DFT results

When Ag2ScAu (No. 225) is calculated with PET-MAD-S 1.6 (machine-learned potential), the volume is 18.1 Å^3/atom.
Measurements on Ni2Si (P63/mmc) at ambient pressure find a volume of 10.51 Å³/atom (diffraction). We ran PBEsol on hexagonal Ni2Si (pressurized to 6 GPa) and found that its volume is 10.4 Å^3/atom.
We ran rev-vdW-DF2 on Zr2SnTe6 (No. 164) and found that its volume is 30.8 Å^3/atom.
When Bi2Mo3Zr3 (No. 155) is calculated with PET-MAD-S 1.6 (machine-learned potential), the volume is 19.6 Å^3/atom.
When CdBaAsF (No. 129) (+3% [001] uniaxial strain) is calculated with rev-vdW-DF2, the volume is 24.3 Å^3/atom.
When AlGa2N3 (No. 156) is calculated with LDA, the volume is 10.9 Å^3/atom.
Experiment gives NaCl (Fm-3m) a volume of 22.43 Å³/atom (298 K, diffraction). We ran r2SCAN on NaCl and found that its volume is 21.8 Å^3/atom.
When LuGa3 (Pm-3m) is measured, the volume is 18.11 Å³/atom (diffraction). We ran PBEsol on LuGa3 (Pm-3m) and found that its volume is 17.8 Å^3/atom.
We ran PBEsol on Ca4NSbBr2 (No. 119) (pressurized to 1 GPa) and found that its volume is 25.3 Å^3/atom.
We ran PBEsol on AlGaIn4N6 (No. 8) and found that its volume is 13.7 Å^3/atom.
We ran revPBE on Pb2ZnS2Se (P3m1) and found that its volume is 27.0 Å^3/atom.
We ran CHGNet 0.3.0 (machine-learned potential) on TiCuLi2NaSe4 (No. 111) (pressurized to 4 GPa) and found that its volume is 22.3 Å^3/atom.
We ran PBEsol on SnGaMn6 (No. 187) (-0.8% [0001] uniaxial strain) and found that its volume is 12.3 Å^3/atom.
We ran PBE on GaInSbAs (No. 24) and found that its volume is 29.7 Å^3/atom.
When ordered Sn0.75Si0.25 (No. 156) is calculated with PBE, the volume is 32.5 Å^3/atom.
When AlGaIn2O4 (No. 164) is calculated with r2SCAN, the volume is 12.3 Å^3/atom.
We ran PBEsol on HgSrAsBr (No. 25) and found that its volume is 29.3 Å^3/atom.
Measurements on HfPbO3 (Pbam) find a volume of 14.12 Å³/atom (diffraction). When cubic perovskite HfPbO3 (relaxed from Pmmm) is calculated with r2SCAN, the volume is 14.1 Å^3/atom.
We ran LAK on MgZnO2 (P4/mmm) and found that its volume is 9.7 Å^3/atom.
When ordered Ga0.5Al0.5P (No. 115) (biaxially strained by +2.4% in the (110) plane) is calculated with PET-OMAD-S (machine-learned potential), the volume is 20.8 Å^3/atom.
We ran PET-MAD-S 1.6 (machine-learned potential) on B20 CoGe (P213) (at 4 GPa) and found that its volume is 11.6 Å^3/atom.
We ran MACE-MPA-0 (machine-learned potential) on ZrTaTi6Si8 (Pmm2) (at 8 GPa) and found that its volume is 14.3 Å^3/atom.
When KAu3S2 (C2/m) is calculated with PBE, the volume is 28.3 Å^3/atom.
When ZnCd3Se2Te2 (No. 8) (-3% [001] uniaxial strain) is calculated with PET-OMat-S+D3(BJ) (machine-learned potential), the volume is 29.6 Å^3/atom.
We ran PET-OMat-S (machine-learned potential) on NbVMoO8 (Cm) (+2% uniaxial strain along [001]) and found that its volume is 14.3 Å^3/atom.
We ran PET-OMAD-S (machine-learned potential) on ordered AlP0.5Sb0.5 (No. 156) and found that its volume is 24.5 Å^3/atom.
We ran PET-MAD-S 1.6 (machine-learned potential) on Zn2AuHf3 (No. 164) (+1% [0001] uniaxial strain) and found that its volume is 18.3 Å^3/atom.
We ran PBEsol on In2GaAlAs3P (Cm) (+2.4% biaxial strain in the (001) plane) and found that its volume is 25.3 Å^3/atom.
We ran PBE on ordered In0.25Ga0.75Sb (No. 160) (pressurized to 8 GPa) and found that its volume is 27.5 Å^3/atom.
When Mg2GeO4 (Fd-3m) is measured, the volume is 10.01 Å³/atom (diffraction). We ran revTPSS on Mg2GeO4 (Fd-3m) and found that its volume is 10.1 Å^3/atom.
When YIn3N4 (Cmmm) (-0.75% biaxial strain in the (100) plane) is calculated with PBE, the volume is 13.4 Å^3/atom.
Experimentally, BiScO3 (C2) has a volume of 13.73 Å³/atom (diffraction). When BiScO3 (No. 161) is calculated with MACE-MPA-0+D3(BJ) (machine-learned potential), the volume is 13.8 Å^3/atom.